Calculated properties

* CGe2Si [P3m1], (11-20)-oriented surface, 7.2 Å film: DFT-PBE mean nearest-neighbour (NN) spacing 2.073 Å, vertical distance between the film's topmost and bottommost nuclei 6.696 Å, shortest nearest-neighbor distance 1.911 Å
* AsGaInP [P3m1], (11-20)-oriented surface, 8.1 Å film: HSEsol theoretical direct band gap 2.222 eV
* ZB InP, (110)-oriented surface, 8.3 Å film: DFT (LDA) EA 4.08 eV [lab value: electron affinity = 4.4 eV ((110) face, derived from the photoelectric threshold)]
* CaF2-type NiSi2, (111)-oriented surface, 12.4 Å film: DFT (LDA) electronic DOS in a window of about ±0.2 eV centered on the Fermi energy 0.318 states/eV per atom
* CrMoCN [P3m1]: vdW-DF-cx (remark: doubtful: it includes the strain energy of another functional's geometry) formation enthalpy -0.50 eV atom⁻¹
* CaTa2O6 [P42/mnm], (100) surface, 4.9 Å film: PET-OMAD-S+D3(BJ) (machine-learned potential) specific surface energy 1.25 J/m²
* MoNiSi [F-43m], (110)-oriented surface, 5.9 Å film: DFT-PBEsol magnetic moment per atom 0.19 μB/atom
* YAlO3 [R-3c], (11-20) surface, 7.9 Å film: DFT-PBEsol theoretical direct band gap 3.990 eV
* Ag2Cr3S2Se4Te [P3]: rev-vdW-DF2 (remark: doubtful: it includes the strain energy of another functional's geometry) energy of mixing ΔE_mix (reference states: Ag2Cr3S6Te and Ag2Cr3Se6Te, both in space group P-62m) -1.545 meV/atom
* A15 SiV3 [Pm-3n], neutral vacant vanadium site, 32-atom cell, Si-rich: DFT-PBEsol formation enthalpy 1.69 eV
* triclinic IKO3 [P1], Si replacing I (site 4 of 4), 25% Si: revTPSS theoretical largest eigenvalue gap in the neighborhood of the Fermi level 3.237 eV, theoretical energy separation between the highest filled and lowest empty states 0.000 eV [lab value: undoped IKO3 (P1): optical gap = 4.02 eV (single crystal, 298 K, optical absorption edge)]
* Cu2Sb, (001) film, about 12 Å thick: DFT-PBE electronic DOS in a window of about ±0.2 eV centered on the Fermi energy 0.403 states/eV per atom
* rhombohedral Al4C3, neutral vacant Al site (site 2 of 2), 28-atom cell: revPBE theoretical largest eigenvalue gap in the neighborhood of the Fermi level 1.667 eV, theoretical energy separation between the highest filled and lowest empty states 0.000 eV [lab value: undoped Al4C3 (R-3m): band gap = 3.0 eV (approximate value)]
* AgBr2Cl3Na4 [Immm]: PBE0 theoretical electronic band gap 5.02 eV
* zinc-blende CdSe [F-43m]: PET-MAD-S 1.6+D3(BJ) (machine-learned potential) volume per atom 28.4 A^3/atom [lab value: CdSe (P63mc): volume = 28.05 Å³/atom (diffraction)]
* stishovite (SiO2) [P42/mnm], (100) surface, 10.5 Å film: DFT-PBEsol EA 4.03 eV [lab value: SiO2 (amorphous): electron affinity = 0.9 eV (300 K, approximate)]
* MoW7 [P-4m2], Zr replacing W (site 2 of 3), 7.14% Zr: LAK electronic DOS in a window of about ±0.4 eV centered on the Fermi energy 0.462 states/eV per atom
* FeB-type SiTi [Pnma], (010)-oriented surface, 7.2 Å film: DFT-PBEsol WF 4.01 eV
* fcc In: DFT-PBEsol volume per atom 25.7 A^3/atom [lab value: In (I4/mmm): volume = 25.49 Å³/atom (diffraction)]
* AsCu2 [P4/nmm]: DFT-PBEsol volume per atom 13.7 A^3/atom [lab value: volume = 14.21 Å³/atom (diffraction)]
* ThCr2Si2-type As2BaPd2 [I4/mmm], neutral vacant Ba site, 25-atom cell: DFT-PBE electronic DOS in a window of about ±0.4 eV centered on the Fermi energy 0.566 states/eV per atom
* CoF3 [R-3c], (10-10)-oriented surface, 4.4 Å film: DFT-PBE (remark: not the ground state) EA 8.05 eV
* famatinite-type Cu3SbSe4, Si replacing Sb, 1 in 4: PBE+D3(BJ) electronic DOS in a window of about ±0.4 eV centered on the Fermi energy 0.411 states/eV per atom
* FeO4Sr2 [I4/mmm], (001)-oriented surface, 18.7 Å film: DFT-PBE (remark: doubtful) electronic DOS in a window of about ±0.2 eV centered on the Fermi energy 0.253 states/eV per atom, spin polarization near EF -43.66 %